{"compound": "rock-salt InN", "space_group": "Fm-3m", "experiment": "InN (P63mc): volume = 15.39 Å³/atom (diffraction)", "method": "DFT-PBEsol", "volume [Å³/atom]": 12.8}
{"compound": "PtPdSi2", "space_group": "Pmn21", "method": "PET-OMat-S (machine-learned potential)", "volume [Å³/atom]": 15.2}
{"compound": "BiSbGa2Te6", "space_group": "Pm", "method": "PBE+D3(BJ)", "volume [Å³/atom]": 32.1}
{"compound": "TiTaC", "space_group": "P3m1", "system": "(11-20) surface, 6.1 Å film", "method": "DFT (r2SCAN)", "density of states within about 0.2 eV of the Fermi level [states/eV per atom]": 0.726}
{"compound": "La2Zr2O7", "space_group": "Fd-3m", "system": "Hf(La) defect, 1 in every 8 substituted", "method": "HSE06@PBE", "theoretical widest gap near the Fermi level [eV]": 3.490, "theoretical gap between filled and empty levels [eV]": 1.358, "net spin moment of the cell [μB]": 1, "largest spin moment on one atom [μB]": 0.110}
{"compound": "Hg2In", "space_group": "I4/mmm", "method": "DFT-PBEsol", "volume [Å³/atom]": 24.1}
{"compound": "In4BiP3", "space_group": "I4mm", "method": "DFT-PBEsol", "formation energy [eV/atom]": 0.13}
{"compound": "TiAl2", "space_group": "Cmcm", "method": "SevenNet-0 (machine-learned potential)", "formation energy [eV/atom]": -0.40}
{"compound": "cubic GaN", "system": "Hg(Ga) defect, 1 in every 16 substituted", "method": "DFT-PBE", "lattice constant a [Å]": 4.588, "mean distance from the doped site to its 4 nearest neighbours [Å]": 2.239, "change in volume per atom [%]": 2.623}
{"compound": "Ag", "system": "(001) film, about 8 Å thick, with Co for the outermost Ag", "method": "DFT-PBEsol", "density of states within about 0.2 eV of the Fermi level [states/eV per atom]": 1.617, "spin polarisation near the Fermi level [%]": -82.39, "largest spin moment on one atom [μB]": 1.924}
{"compound": "PdNiSi2", "space_group": "P21", "method": "DFT-PBEsol", "formation energy [eV/atom]": -0.44}
{"compound": "Ge2Si3C3Sn2", "space_group": "P3m1", "system": "Li(i) (q = 0) defect, supercell of 30 atoms", "method": "r2SCAN+rVV10", "density of states within about 0.4 eV of the Fermi level [states/eV per atom]": 0.126}
{"compound": "BiSb3", "space_group": "R3m", "system": "(11-20) slab, d_slab = 8.7 Å", "method": "DFT-PBE", "ionization potential [eV]": 4.10}
{"compound": "Ge11Si", "space_group": "P3m1", "system": "V(Ge) (q = 0) defect (site 5 of 11), supercell of 48 atoms", "method": "DFT-PBE", "remark": "doubtful", "net spin moment of the cell [μB]": 0.222, "largest spin moment on one atom [μB]": 0.047}
{"compound": "Mo4S5Se3", "space_group": "P3m1", "system": "Ta substituting for Mo (site 3 of 4), 1 in 12", "method": "PET-OMat-S+D3(BJ) (machine-learned potential)", "substitution energy [eV]": -0.65}
{"compound": "ordered Mg0.5Zn0.5O", "space_group": "P-6m2", "system": "F(O) defect (next to 3 Mg and 2 Zn), 1 in every 16 substituted", "method": "DFT-PBE", "lattice constant a [Å]": 3.520, "lattice constant c [Å]": 4.406, "mean distance from the doped site to its 5 nearest neighbours [Å]": 2.210, "change in volume per atom [%]": 2.064}